DFT results

MS1 predicts that tetragonal La2Ni4CuSi3 (P-4m2) has an average DOS within approximately ±0.2 eV of the Fermi level of 0.687 states/eV per atom.
MS2 gives Ni3Si (Pm-3m) (+2% biaxial strain in the (110) plane) a calculated E_g of 0.00 eV. Measurements on unstrained Ni3Si (Pm-3m) find a band gap of 0 eV (metallic, no gap).
WC gives orthorhombic Cu2CdSiTe4 (Ama2) (remark: doubtful: it includes the strain energy of another functional's geometry) an energy relative to the ordered I-42m structure of 29.37 meV per atom.
SOGGA predicts that tetragonal LiAg2TaSe4 (I-4) (remark: doubtful) has an electron effective mass m* of 0.79 m_e.
HSE06+D3(BJ) predicts that HfGeSeTe3 (Cmc21) (at 4 GPa) has a calculated smallest direct gap of 0.682 eV.
SCAN gives orthorhombic WAs (Cmcm) (-1.5% isotropic strain within the (001) plane) an average DOS within approximately ±0.4 eV of the Fermi level of 0.552 states/eV per atom.
GGA-PBEsol gives monoclinic CuNbO3 (P2_1/c) (+1% isotropic strain within the (001) plane) a calculated smallest direct gap of 0.928 eV. In experiments on unstrained CuNbO3 (C2/m), the smallest direct gap is 2.09 eV (powder, diffuse reflectance).
r²SCAN gives rhombohedral Mg2AlBiO6 (R3) an electron effective mass m* of 0.44 m_e.